First-principles data

Ag₂HgSiSe₂S₂ in C2
functional: r2SCAN+rVV10
density ρ: 5.85 g cm⁻³
signed distance to the hull of all other phases (positive above): 41 meV atom⁻¹
cohesion energy: 3.28 eV per atom

CdAlSbS in R3m
functional: r2SCAN+rVV10
density ρ: 4.51 g cm⁻³
signed distance to the hull of all other phases (positive above): 36 meV atom⁻¹
cohesion energy: 3.29 eV per atom

Rb₂Zn₃S₄ in Ibam
functional: HSE06
calculated direct gap Eg^dir: 3.83 eV
calculated electronic band gap Eg with SOC included: 3.81 eV

Ba2LuTaO6 in Fm-3m
functional: r2SCAN+U
E_form: -3.58 eV per atom

TaRh₆In₅ in Cmmm
functional: r2SCAN
atomic volume: 16.4 A^3/atom

ScZr₄N₄ in I4/m
functional: r2SCAN
phonon-limited resistivity at 300 K along the most conductive direction (r2SCAN, with any spin-orbit correction): 27.03 μΩ-cm

BaGa2O4 in P63
functional: r2SCAN
E_form: -2.45 eV per atom

ordered BeSiAs₀.₅P₁.₅ in C2
functional: r2SCAN
atomic volume: 17.2 A^3/atom

Ba₂ZnTeO₆ in Fm3̄m
functional: HSEsol
calculated VBM–CBM gap: 2.93 eV
lab value: Ba2ZnTeO6 (12-layer polytype, R-3m): band gap 3.52 eV (powder, UV-visible absorption)

Sr2PbO4-type cadmium stannate
functional: r2SCANh
remark: without LO-TO splitting
top zone-centre optical mode: 628 cm⁻¹

Ti₃TlN in Cmcm
functional: Ziman's formula (on r2SCAN's electron-phonon coupling, with PBEsol's spin-orbit correction)
temperature coefficient of the phonon-limited resistivity at 300 K (r2SCAN, with any spin-orbit correction): 0.396 % per K

antifluorite Mg2Sn in Fm-3m
functional: r2SCAN
bulk elastic modulus: 46 GPa
lab value: bulk modulus 41.66 GPa (298 K, adiabatic)

ordered BeSiAs₁.₅P₀.₅ in C2
functional: PBEsol, with the gap widened to HSE06's
high-frequency dielectric constant with the band gap corrected to the HSE06 value: 9.2
static dielectric constant ε0 with a scissor correction to the HSE06 gap: 10.3

Zr2TlIn in P4/mmm
functional: r2SCAN
modulus of rigidity (G): 50 GPa
tensile modulus: 128 GPa

Y₄NiMn₃O₁₂ in P1̄
functional: r2SCAN+U
magnetic moment: 0.65 μB/atom

Sc3Ir3Ge2B in P-62m
functional: isotropic Eliashberg theory in r2SCAN
r2SCAN-based critical temperature within the isotropic Migdal–Eliashberg formalism: 1.3 K